monoclinic PdPtSi2 (P2_1/m, no. 11) by DFT (r2SCAN) => compression modulus 175 GPa
HgTeI (C2/m) by r2SCAN+rVV10 => elastic shear modulus 8 GPa, elastic modulus 20 GPa
monoclinic Lu6In5SbO18 (Cm, no. 8), carriers: both by HSE06 with spin-orbit coupling where it matters, at 300 K => m*_DOS,e (HSE06) 1.04 m0, density of states effective mass of holes calculated with the HSE06 hybrid functional 6.22 m0
monoclinic CuNbTe2(10-1) surface (P2_1/m, no. 11) by r2SCAN+rVV10 => work function 4.6 eV
Pb2ZrTiO6 (I4mm), Li on Pb's site by a hydrogen-like model (on r2SCAN's band mass) (remark: a hydrogen-like estimate) => energy of the defect's acceptor level (E_VBM = 0) 0.00 eV, deepest defect transition level, from the nearer of the VBM and CBM 0.00 eV
hexagonal Sc5Si3 (P6_3/mcm, no. 193), non-spin-polarized by DFT (r2SCAN) => volume per atom 20 Å^3/atom
orthorhombic LiNiCu2(021) surface (Cmmm, no. 65) by RPBE => RPBE molecular adsorption energy of H2O -0.45 eV
orthorhombic Ir3Ge2(130) surface (Cmcm, no. 63) by RPBE => DFT (RPBE) adsorption energy for H* -0.73 eV, energy of adsorption of OH (GGA-RPBE) -0.02 eV, RPBE adsorption energy difference ΔE_H − ΔE_OH -0.71 eV
Sc5GeTe4 (I4/m), neutral Te vacancy by DFT (r2SCAN) => change in total supercell magnetisation on introducing a vacancy 0.00 μ_B
monoclinic Ag2CdGeSe2S2 (C2, no. 5) by r2SCAN+rVV10 => minimum site-exchange energy of two unlike atoms 0.15 eV
ZnBeSi2N4 (I-4) by derived from r2SCAN, and from the RPA on the lowest face (on RPBE's orbitals, with r2SCAN's relaxation) => Griffith fracture toughness (RPA) 1.366 MPa √m
PbPtS (P213) by hybrid DFT (HSE06) => calculated energy gap 0.4 eV
Ag8MnSn3Te4S8 (Fmm2) by r2SCAN+rVV10 => volume per atom 26 Å^3/atom
monoclinic Sn4TeS3 (Pm, no. 6) by hybrid DFT (HSE06) => calculated energy gap 0.7 eV
trigonal Ba24NiZr5O36(01-11) surface (P-3, no. 147), non-spin-polarized by DFT (r2SCAN) (remark: may be polar) => surface energy 0.8 J m-2
chalcopyrite zinc germanium arsenide by hybrid DFT (HSE06) => calculated smallest direct band-gap energy Eg,dir 1.12 eV, calculated Eg (with SOC) 1.03 eV; vs experiment: band gap 1.15 eV, band gap 1.15 eV (chalcopyrite, at Γ)
GaTi3N2 (P63/mmc), (10-12) surface by DFT (r2SCAN) => surface energy 2.0 J m-2
smirnite (Bi2O2(TeO3)) by hybrid DFT (HSE06) => calculated energy gap 3.6 eV; vs experiment: band gap 3.21 eV
orthorhombic ScHfGaGe3 (Amm2, no. 38) by DFT (r2SCAN) => heat of formation -0.5 eV per atom
Rh2AlGe2 (P-3m1) by DFT (r2SCAN) => lowest plasma frequency ωp along any direction 3.87 eV, maximum plasma frequency over all directions 4.93 eV, a-axis plasma energy ħω_p 4.93 eV, plasma frequency for light polarized along b 4.93 eV, ωp,c 3.87 eV, root-mean-square Fermi speed ⟨v_F²⟩^(1/2) 7.92 10⁵ m/s
orthorhombic SrCeO3 (strontium cerate) (Pnma, no. 62), (112) surface plane by DFT (r2SCAN) => IP 5.5 eV
Y5Ga3 (C2/c) by DFT (r2SCAN) => elongation ratio of the Wulff shape 1.01, flatness of the equilibrium crystal shape 1.11, fractional area of the dominant set of symmetry-equivalent faces on the Wulff polyhedron 15 %, average surface energy of the equilibrium crystal shape 1.20 J m-2, formation energy of a 5 nm nanoparticle -0.352 eV per atom, Wulff shape sphericity Ψ 0.97
rhombohedral ScInO3 (R3c, no. 161) by hybrid DFT (HSE06) => calculated smallest direct band-gap energy Eg,dir 4.49 eV, volumetric mass density 5.67 g/cc, formation energy ΔEcp relative to the most competing phases 49 meV per atom
α-germanium, substitutional Ti dopant by the study of a defect (r2SCAN, against HSE06's band edges) => ΔEf of the defect at midgap under optimal growth conditions for its formation 2.95 eV
hexagonal Tl4Au6Se5 (P-62c, no. 190) by r2SCANh => calculated smallest direct band-gap energy Eg,dir 1.78 eV, calculated Eg (with SOC) 1.64 eV, volumetric mass density 9.41 g/cc, formation energy ΔEcp relative to the most competing phases 44 meV per atom
zinc-blende ZnS by QSGW with the vertex => Eg (QSGW with vertex corrections) 3.82 eV, lowest direct QP bandgap (QSGW incl. vertex correction) 3.82 eV; vs experiment: band gap 3.67 eV (zinc-blende, 298 K, direct, optical absorption), band gap 3.6 eV (sphalerite)
tetragonal Gd2ZnBi4 (P-4m2, no. 115) by r2SCAN+rVV10 => volumetric mass density 10.20 g/cc, formation energy ΔEcp relative to the most competing phases 36 meV per atom, cohesive energy of the solid 3.52 eV per atom, Fermi-level density of states 0.26 per eV per atom
tetragonal AgGaSnSe4(213) surface (I-4, no. 82) by r2SCAN+rVV10 => surface energy 0.6 J m-2
orthorhombic BaPd4P2(010) surface (Cmmm, no. 65) by DFT (r2SCAN) (remark: on (010), S next to Ba, H to P and Pd) => H2S dissociated-state energy with the fragments next to each other (r2SCAN meta-GGA) -0.84 eV
orthorhombic Ca5Rh14B10(115) surface (Fmmm, no. 69) by the study of adsorption in HSE06 (starting from r2SCAN's structures) => ΔE_ads(CO) at the HSE06 level -1.979 eV
orthorhombic CeRhSb (Pnma, no. 62) by r2SCAN+rVV10 => heat of formation -1.1 eV per atom
Ca2AlSnSi2O9F (P1) by DFT (r2SCAN) => compression modulus 126 GPa